Simulation summary

crystal, symmetry, case, functional, remark, result, observed
ScGaAl₂O₆, Cm, "SL with (m, n) = (1, 1)", PBEsol, -, directionally averaged hole effective mass (harmonic mean) 5.302 mₑ, -
GaTe, -, "freestanding sheet, bilayer, 0° twist, Te atop Te", PBE+D3(BJ), -, bilayer binding energy 0.185 J/m2, -
Zn₂SeTe, Pmn2₁, -, optB88-vdW, -, theoretical VBM–CBM gap 0.6 eV, "ZnSe0.5Te0.5 (alloy, F-43m): band gap 2.3 eV"
MgZnCd₂O₄, Pm, "SL with (m, n) = (2, 2)", PBE, -, D_calc 5.417 g/cm^3; mean distance to the closest neighbouring atom 2.053 Å; a 6.067 Å; cell length b 3.458 Å; length of lattice vector c 11.06 Å; conventional unit cell angle β 91.12 deg, -
HfZrO₄, P-4m2, -, PBE, doubtful, directionally averaged hole effective mass (harmonic mean) 1.220 mₑ, -
L10 NiFe, P4/mmm, -, PW91, -, density of states N(E) averaged over approximately EF ± 0.4 eV 0.705 states/eV per atom; spin polarization P close to the Fermi level -48.73 %; highest spin magnetic moment among all atomic sites 2.758 μ_B, "NiFe (alloy, Fm-3m): ordered moment 2.6 μB (for Fe, neutron diffuse scattering)"
Sb₂SeTe₂, -, "freestanding sheet, double layer, 180° relative rotation, Se over a deeper Te site", SevenNet-l3i5+D3(BJ) (machine-learned potential), -, bilayer binding energy 0.370 J/m2, -
Cu2OSe, C2, -, PBEsol, -, volume 15 Å³ per atom, -
Co₆AgIr, P-3m1, "SL with (m, n) = (2, 2)", PBE, -, volume 12 Å³ per atom, -
Hf₂ZrSnH₈, R-3m, "SL with (m, n) = (2, 2)", PBEsol, -, formation energy per atom -0.3 eV atom⁻¹, -
Ti₂CuRuNi₂Al₂, P4mm, "SL with (m, n) = (2, 2)", LDA, -, net spin moment 0.0 μB per atom, -
Ag₂GaAlO₄, P-3m1, -, MACE-MPA-0 (machine-learned potential), -, Voigt–Reuss–Hill shear modulus 61.74 GPa; Hill Young's modulus EH 162.6 GPa; elastic stiffness coefficient c11 241.5 GPa; elastic stiffness coefficient c12 86.50 GPa; elastic stiffness coefficient c13 67.09 GPa; elastic stiffness coefficient c33 439.3 GPa, -
Ir₂Cu₃Ni₃, P2/m, "SL with (m, n) = (1, 1)", PBE, -, average distance from Ni to its 12 nearest neighbors 2.591 Å; average distance from Cu to its 12 nearest neighbors 2.595 Å, -
CdMgZn₂Se₂S₂, P3m1, "SL with (m, n) = (2, 2)", PBEsol, -, bulk modulus B 61 GPa, -
WSTe, -, sheet, PBE+D3(BJ), doubtful, conduction band minimum below the vacuum level 3.0 eV, -
Sc2NbVSi4, Pm, 2 + 2 superlattice, optB88-vdW, -, formation energy per atom -0.6 eV atom⁻¹, -
AlInB₂Sb₄, P-4m2, "SL with (m, n) = (1, 1)", PBE+D3(BJ), -, density of states N(E) averaged over approximately EF ± 0.4 eV 0.126 states/eV per atom; Voigt–Reuss–Hill shear modulus 34.58 GPa; Hill Young's modulus EH 88.51 GPa; elastic stiffness coefficient c11 109.5 GPa; elastic stiffness coefficient c12 38.33 GPa; elastic stiffness coefficient c13 47.62 GPa, -
WSiGe, Cmme, "SL with (m, n) = (2, 2)", LDA, -, average distance from Ge to its 10 nearest neighbors 2.660 Å, -
Pb₂ZrTiO₆, P4mm, "SL with (m, n) = (1, 1)", HSE03, -, theoretical VBM–CBM gap 2.8 eV, -
GaBP₂O₈, P-4, "SL with (m, n) = (1, 1)", PBEsol, -, Voigt–Reuss–Hill shear modulus 28.00 GPa; Hill Young's modulus EH 67.93 GPa; νH 0.213; longitudinal sound velocity vl (polycrystalline) 5.063 km s⁻¹; polycrystalline shear wave velocity 3.058 km s⁻¹; Debye temperature from elastic wave velocities 433.7 K, -
AgAuNi₂Pd₂Sn₂, P3m1, "SL with (m, n) = (1, 1)", PBEsol, -, D_calc 10.18 g/cm^3; mean distance to the closest neighbouring atom 2.504 Å; a 3.993 Å; length of lattice vector c 10.31 Å; average distance from Au to its 8 nearest neighbors 2.743 Å; average distance from Ag to its 8 nearest neighbors 2.774 Å, -
ZrS₂, -, "freestanding sheet, parallel-stacked bilayer, S on top of Zr", PBE+D3(BJ), -, theoretical VBM–CBM gap 0.9 eV, -
CoAg, P-6m2, -, PBEsol, -, density of states N(E) averaged over approximately EF ± 0.4 eV 1.157 states/eV per atom; spin polarization P close to the Fermi level -73.63 %; highest spin magnetic moment among all atomic sites 1.870 μ_B, -
Ga₂PSb, Cm, -, PET-OMAD-S (machine-learned potential), -, volume 24 Å³ per atom, -